## tetragonal CsAuCl3 perovskite
DFT-HSE06 results
volume per atom: 32.5 A^3/atom
experiment: volume = 30.49 Å³/atom (diffraction)

## CsCl-type FeAl
r²SCAN+D4, Reuss's bound, as under hydrostatic pressure results
bulk modulus: 104 GPa
experiment: bulk modulus = 138 GPa (298 K, isothermal)

## Eu1 Ge1 Li2 S4 in I-42m
r²SCAN+D4 results
calculated min. direct gap: 0.37 eV

## Ba2ZrS4 in I4/mmm
DFT-HSE06 results
enthalpy of formation: -2.13 eV/atom

## orthorhombic Ag8SiS6
OFR2 results
remark: it relaxed far from the starting structure
a: 14.941 Å
unit cell dimension b: 7.380 Å
c: 10.469 Å
experiment: a = 15.024, b = 7.428, c = 10.533 Å (diffraction, on the paper's own axes)

## Ca2 N1 in R-3m
PBE+D3 results
G_iso: 16.9 GPa
orientation-averaged Young's modulus: 44.1 GPa
Poisson's ratio of a randomly oriented polycrystal: 0.305
elastic tensor component C11: 105 GPa
elastic tensor component C12: 28.8 GPa
elastic tensor component C13: 6.9 GPa

## rock-salt EuSe in Fm-3m
B3LYP results
elastic tensor component C33: 94.4 GPa
elastic tensor component C44: 23.4 GPa
elastic tensor component C66: 23.4 GPa
experiment: C44 = 22.8 GPa (NaCl type, single crystal)

## grossular (Ca3Al2Si3O12)
rVV10 results
longitudinal velocity of sound: 9.11 km s⁻¹
transverse sound velocity vt: 5.33 km s⁻¹
θD: 799 K
experiment: longitudinal speed of sound = 9.31 km/s (grossular (garnet)), transverse speed of sound = 5.5 km/s (from the shear modulus), Debye temperature = 824 K (grossular garnet, 300 K)

## double perovskite Ca2InNbO6
r²SCAN+D4 results
a: 5.499 Å
unit cell dimension b: 5.711 Å
c: 9.638 Å
β: 124.96 °

## spinel HgCr2Se4
BEEF-vdW results
volume per atom: 23.8 A^3/atom

## Ba1 F4 Zn1 in Cmc21, on the r2SCAN structure
AFQMC, under hydrostatic pressure results
remark: in a supercell of 12 atoms, carried to the infinite crystal by the RPA
bulk modulus: 59 GPa

## A15 Nb3Au
OFR2 results
enthalpy of formation: -0.12 eV/atom

## Cd1 P2 Si1 in I-42d
SCAN results
elastic tensor component C33: 115 GPa
elastic tensor component C44: 59.4 GPa
elastic tensor component C66: 56.1 GPa

## orthorhombic PdSe2
DFT-r2SCAN results
energy of cohesion: 3.38 eV/atom

## half-Heusler HfCoSb
rev-vdW-DF2 results
volume per atom: 18.3 A^3/atom

## 2H-SnS2 in P-3m1
BEEF-vdW results
elastic tensor component C33: 17.5 GPa
elastic tensor component C44: 3.7 GPa
elastic tensor component C66: 39.9 GPa
experiment: C33 = 39 GPa (2H (also labelled 1T), trigonal berndtite, single crystal, 295 K, rho*v_L^2 from time-domain Brillouin scattering velocity)

## Ho1 Mn1 O3 in P63cm
revPBE results
enthalpy of formation: -2.55 eV/atom

## Ir1 Si3 in P63mc
vdW-DF2 results
volume per atom: 17.7 A^3/atom
experiment: volume = 13.57 Å³/atom (diffraction)

## orthorhombic Ruddlesden–Popper La4Ni3O10 in Cmce
r²SCAN+D4 results
a: 5.394 Å
unit cell dimension b: 27.800 Å
c: 5.485 Å
experiment: a = 5.413, b = 27.96, c = 5.462 Å (diffraction, on the paper's own axes)

## layered LiCoO2 in R-3m
DFT-r2SCAN results
elastic tensor component C33: 247 GPa
elastic tensor component C44: 70.0 GPa
elastic tensor component C66: 147 GPa

## AgCd2GaS4 in Pmn21
r²SCAN+D3 results
calculated min. direct gap: 1.63 eV
experiment: band gap = 2.15 eV (300 K)

## sphalerite ZnSe
r²SCAN+D3 results
volume per atom: 22.4 A^3/atom
experiment: volume = 22.55 Å³/atom (diffraction)

## Co1 P1 S3 in C2/m
DFT-r2SCAN results
energy of cohesion: 3.75 eV/atom

## mcconnellite (CuCrO2)
HSE06+D3 results
remark: the highest polar mode's
TO phonon frequency at Γ: 717 cm^-1